Compound	System	Functional	Theoretical smallest direct gap [eV]	experiment
M'-type yttrium tantalate	biaxial ε_∥ = -0.8%, (001) plane	HSE06@PBE	6.331	unstrained YTaO4 (C2/c): optical gap = 5.0 eV (single crystal, absorption edge from Tauc plots of polarized transmittance)